Si:Ga (N_Ga = 10^20.45 cm⁻³, T_growth = 1200 °C) / our DFT code (r2SCAN) / log10 of the hole concentration in cm⁻³ 20.45 / acceptor transition level relative to the VBM 0.0398 eV
4H-SiC, doped with 10^19 cm⁻³ Al, grown at 2000 °C with anion share 1 and 10^−1 bar of hydrogen, annealed at 1200 °C / HSE06 defect energies in mass action (remark: hydrogen from H2 or its compound with the anion, whichever gives it the lower chemical potential) / log10 of the hole concentration in cm⁻³ 17.82 / μ − μ_sat -0.898 eV
CsZrNi2P2 (cesium zirconium nickel phosphide) in #164 / r2SCAN / D_calc 5.69 g/cc / energy relative to the most stable decomposition products 85 meV atom⁻¹ / cohesion energy 4.56 eV per atom / density of states at the Fermi energy 0.42 per eV per atom
Sr2ThC6 (strontium thorium carbide) in #15, (100) surface / r2SCAN+rVV10 / surface energy per unit area 0.75 J m-2
Sc4C2PI in #166 / r2SCAN / area fraction of the dominant facet family in the Wulff shape 71 % / elongation of the Wulff shape 1 / Wadell sphericity of the Wulff polyhedron 0.55 / energy of formation of a 5 nm nanocrystal -0.946 eV per atom
MgIn2S4 in Fd-3m / r2SCAN+rVV10 / mean atomic volume 22.3 A^3/atom [lab value: volume 21.80 Å³/atom (diffraction)]
Sc3CdO (scandium cadmium oxide) in #221, (100) surface / r2SCAN / surface energy per unit area 1.40 J m-2
Ga-doped (10^19.85 cm⁻³) SiGe with x_Ge = 35% and a growth temperature of 900 °C / VASP (PBEsol with hybrid band edges) / log10 of the hole concentration in cm⁻³ 19.85 / log10 of the solid solubility limit in atoms/cm³ 20.02 / μ − μ_sat -0.0869 eV
intermetallic Lu2NiIr in #225 / r2SCAN / total magnetic moment per atom 0.00 Bohr magnetons per atom
YLuO2Cl2 in #99 / r2SCAN+rVV10 / total magnetic moment per atom 0.00 Bohr magnetons per atom
Sn in Si(001) at −1% strain under F at Δμ = −0.27 eV / our DFT code (LDA) / surface free energy 0.946 J m-2 / clearing chemical potential -0.700 eV / distance in μ from phase coexistence 0.047 eV / energy change upon segregation ΔE_seg -0.0950 eV
(10-11) Cd2OCl2 surface in #164 / r2SCAN+rVV10 / surface energy per unit area 0.34 J m-2
magnesium chloride (MgCl2) in #166 / HSE06+D3 / calculated bandgap energy 7.06 eV [lab value: band gap 9.2 eV]
InP, doped with 10^18 cm⁻³ Mg, grown at 600 °C with anion share 1 / our DFT code (r2SCAN) / log10 of the hole concentration in cm⁻³ 17.92 / log10 of the number of compensating elementary charges per cm³ 13.66 / log10 of the solid solubility limit in atoms/cm³ 16.36 / μ − μ_sat 0.406 eV
CsZr4N5 (cesium zirconium nitride) in #166, (0001) surface / r2SCAN+rVV10 / E_vac − E_F 2.27 eV
ThSe in Fm-3m / PBE / total magnetic moment per atom 0.00 Bohr magnetons per atom
nickel disilicide (NiSi2) in #58, (110) surface, no spin / r2SCAN / surface energy per unit area 1.30 J m-2
Rb3Pb2F11 (rubidium lead fluoride) in #139 / r2SCAN / total magnetic moment per atom 0.00 Bohr magnetons per atom
Si7P6S2 in #10 / r2SCAN / mean atomic volume 25.5 A^3/atom
Ca2Pd3Ge (calcium palladium germanide) in #166, (10-11) surface / r2SCAN / surface energy per unit area 1.09 J m-2
(010) VPbO3Cl surface in #29 / HSE06, with the vacuum from r2SCAN+rVV10 / ionisation potential at the HSE06 level 8.00 eV / electron affinity χ of the lowest-energy surface calculated with HSE06 5.27 eV
BN: monolayer hexagonal BN with 1 Al and 4 C added, and 1 B removed, structure 362fb6 / our DFT code (PBEsol) / energy relative to the initial configuration -2.40 eV
tetrakis(methylthio)silane at 250 °C / PySCF (B3LYP, small basis) / transition state energy E_TS on the oxide surface 1.11 eV / ΔE_rxn on oxide -0.38 eV / log₁₀(selectivity for oxide) -1.42
10 um 3C-GaN with 2E15/cm3 doping / VASP (mBJ) / BV 1630 V / electron drift speed at breakdown 1.05 10⁷ cm/s